compound, space group, system, method, volume [Å³/atom], observed
inverse perovskite lithium barium fluoride, -, -, r2SCAN+rVV10, 12.4, -
C₅H₂NBrCl₄, P1, without spin polarization, r2SCAN+D4, 18.8, -
HfMn₂, P6₃/mmc, without spin polarization, r²SCAN, 13.7, HfMn2 (P63/mmc): volume = 14.79 Å³/atom (diffraction)
LaIrAs, I4₁md, -, r²SCAN, 22.1, -
SrNi₅GaP₂, Cmcm, -, r²SCAN, 14.0, -
orthorhombic distrontium silicide, -, -, r²SCAN, 33.4, volume = 33.35 Å³/atom (diffraction)
ferric chloride (FeCl₃), C2/m, -, r2SCAN+U, 31.4, FeCl3 (R-3): volume = 23.12 Å³/atom (diffraction)
SnSiO₃, Pm-3m, -, PBE, 10.2, -